First-principles data

Crystal  Symmetry  System  measured  Functional  Remark  Result
D022 TaPd3  I4/mmm  -  -  PBEsol + spin-orbit coupling  -  plasma energy 4.4 eV; root mean square Fermi speed 0.57 ×10⁶ m/s; states of both spins at Fermi level 0.34 per eV per atom; electron phonon coupling lambda 0.17; transport electron phonon coupling 0.18; phonon energy below which half of the transport coupling lies 16 meV
Sc2AlCrO6  R3  -  -  r2SCAN+U and HSE06  -  electronic permittivity 4.12; ionic permittivity 10.2; refractive index 2.03; birefringence 0.052; reflectance below the gap 0.116; electronic polarisability 12.4 Å³ per formula unit
LiInRh4O8  F-43m, No. 216  -  -  r2SCAN  -  rms displacement along one axis at 0 K (Li) 0.088 Å; rms displacement along one axis at 0 K (In) 0.033 Å; rms displacement along one axis at 0 K (Rh) 0.029 Å; rms displacement along one axis at 0 K (O) 0.050 Å
Cs2Nb3O5Cl7  C2/c  at 300 K  -  r2SCAN+rVV10  -  lattice thermal conductivity within one 100 nm grain (a) 0.49 W/(m K); lattice thermal conductivity within one 100 nm grain (b) 0.83 W/(m K); lattice thermal conductivity within one 100 nm grain (c) 0.94 W/(m K)
rhombohedral tetraboron carbide  -  -  static permittivity 10 (rhombohedral)  r2SCAN  -  mean static permittivity 8.7; mean polar phonon 123 meV; mean phonon 93 meV
LaPtGe2  Cmcm  -  -  PBEsol + spin-orbit coupling  -  electron phonon coupling lambda 0.51; three lowest branches share of lambda 39 %; superconducting temperature 0.85 K; superconducting temperature anisotropic 0.96 K; superconducting temperature by McMillan's formula 0.96 K; superconducting temperature by Allen and Dynes formula 0.98 K
SrAl2SiO3N2  P2_12_12_1, No. 19  -  -  r2SCAN  -  powder d 0.65 pm/V; largest d with pump and harmonic polarised alike 0.89 pm/V; Miller ratio 0.055 pm/V
YAuTe2  Amm2  electrons  -  HSE06 + spin-orbit coupling  -  Seebeck coefficient at 600 K (doping 1e+18 per cm³) -2 μV/K; Seebeck coefficient at 600 K (doping 1e+19 per cm³) -2 μV/K; Seebeck coefficient at 600 K (doping 1e+20 per cm³) -2 μV/K; Seebeck coefficient at 600 K (doping 1e+21 per cm³) 0 μV/K
C49-titanium disilicide  -  Si 2p, reference: silicon, in space group 227  -  r2SCAN  -  binding energy from the Fermi level 99.22 eV; binding energy shift 0.43 eV; initial state part of the shift 0.79 eV; screening part of the shift -0.36 eV
ZnInAlSe4  I-4, No. 82  -  -  r2SCAN+rVV10  without LO-TO splitting  top optical phonon 367 cm⁻¹
Sr2FeAl3O8  P2_1, No. 4  -  -  r2SCAN+U  -  mean on site force constant (Sr) 103 N/m; mean on site force constant (Fe) 383 N/m; mean on site force constant (Al) 460 N/m; mean on site force constant (O) 253 N/m
tetragonal yttrium orthotantalate  I4_1/a, No. 88  -  YTaO4 (C2/c): highest zone-centre phonon 825 cm⁻¹ (powder, Raman at room temperature)  r2SCAN  without LO-TO splitting  top optical phonon 818 cm⁻¹
Li2TaNbO4  P-6m2  at 300 K  -  r2SCAN  -  frequency below which heat is carried (50%) 173 cm-1; frequency below which heat is carried (90%) 277 cm-1
alpha-lanthanum(III) sulfide  -  -  -  r2SCAN + spin-orbit coupling  The undoped crystal's own electrons and holes change the coefficient by 10 μV/K or more up to 10¹⁸ per cm³ at 900 K, and the second set's often at heavier doping and lower temperature too. Those values hang on the gap, and on giving electrons and holes the same relaxation time. r2SCAN usually makes a gap too narrow. HSE06 gives these bands a gap of 1.68 eV  undoped Seebeck coefficient (a, 900 K) -379 μV/K; undoped Seebeck coefficient (b, 900 K) -507 μV/K; undoped Seebeck coefficient (c, 900 K) -444 μV/K
Ba2CuUO6  I4/m, No. 87  300 K  -  r2SCAN  -  lattice thermal conductivity within one 100 nm grain (a) 2.2 W/(m K); lattice thermal conductivity within one 100 nm grain (b) 2.2 W/(m K); lattice thermal conductivity within one 100 nm grain (c) 1.6 W/(m K)
r-BN  R3m  -  -  r2SCAN+rVV10  -  mean phonon frequency (B) 908 cm-1; mean phonon frequency (N) 774 cm-1
MgZrWO6  P42nm  -  -  r2SCAN  -  strongest infrared line 240 cm-1; strongest infrared line's intensity 2927 km/mol; total infrared intensity 14058 km/mol; highest polar longitudinal frequency 869 cm-1
PdAsO4  Cm  -  -  PBEsol+U  -  electronic permittivity 13.5; ionic permittivity 31.5; refractive index 3.67; birefringence 1.272; reflectance below the gap 0.327; electronic polarisability 12.7 Å³ per formula unit
Sr5Au2O8  I4/mmm, No. 139  600 K  -  r2SCAN  -  frequency below which heat is carried (50%) 52 cm-1; frequency below which heat is carried (90%) 261 cm-1
Ta2Se3  P2_1/m, No. 11  -  -  r2SCAN  has imaginary modes  most imaginary phonon frequency -32 cm-1; highest phonon frequency 291 cm-1
BiAsSe  Pnma, No. 62  600 K  -  r2SCAN+rVV10  -  frequency below which heat is carried (50%) 40 cm-1; frequency below which heat is carried (90%) 165 cm-1
MnSiON  Pca2_1, No. 29  -  -  r2SCAN  has imaginary modes; without LO-TO splitting  top optical phonon 859 cm⁻¹
Tl2HgSnSe4  I-42m, No. 121  -  -  r2SCAN and r2SCAN+rVV10  signs depend on the cell's orientation  Pockels coefficient (r63) -1.09 pm/V; Pockels coefficient (r41) -0.63 pm/V
Bi2Se2S  R-3m  -  -  HSE06 + spin-orbit coupling  -  undoped Seebeck coefficient (300 K) -92 μV/K; undoped Seebeck coefficient (600 K) -75 μV/K; undoped Seebeck coefficient (900 K) -57 μV/K
Ti4C3N  Pm-3m, No. 221  N 1s  -  HSE06  -  binding energy from the Fermi level 396.49 eV
HgZnS2  I-42d  -  -  HSE06 + spin-orbit coupling  -  undoped Seebeck coefficient (a, 900 K) -590 μV/K; undoped Seebeck coefficient (c, 900 K) -567 μV/K
Hf2GaN  P63/mmc  -  -  r2SCAN  -  states at Fermi level with spin-orbit coupling 0.28 per eV per atom
In3SbS6  P2_1/m, No. 11  electrons as charge carriers  -  HSE06 + spin-orbit coupling  -  highest power factor over relaxation time (300 K) 11 ×10¹⁰ W/(m K² s); highest power factor over relaxation time (600 K) 22 ×10¹⁰ W/(m K² s); highest power factor over relaxation time (900 K) 36 ×10¹⁰ W/(m K² s)
Ca2CuFeO3Se  P4/nmm  -  -  r2SCAN  has imaginary modes  most imaginary phonon frequency -106 cm-1; highest phonon frequency 744 cm-1; highest longitudinal phonon frequency at gamma 743 cm-1
wurtz-stannite Li2CdSiS4  -  electrons as charge carriers  -  HSE06 + spin-orbit coupling  -  Seebeck coefficient at 900 K (doping 1e+18 per cm³) -501 μV/K; Seebeck coefficient at 900 K (doping 1e+19 per cm³) -307 μV/K; Seebeck coefficient at 900 K (doping 1e+20 per cm³) -142 μV/K
L1₀-ordered AgAu  -  -  Au0.5Ag0.5 (alloy, Fm-3m): plasma energy 9.02 eV (film, Drude term of a Drude plus two-critical-point model)  r2SCAN  -  plasma energy 8.7 eV; root mean square Fermi speed 1.40 ×10⁶ m/s; states of both spins at Fermi level 0.26 per eV per atom; electron phonon coupling lambda 0.18; transport electron phonon coupling 0.18; phonon energy below which half of the transport coupling lies 9.7 meV
V2SiO4  Fd-3m, No. 227  -  -  r2SCAN+U  without LO-TO splitting  top optical phonon 860 cm⁻¹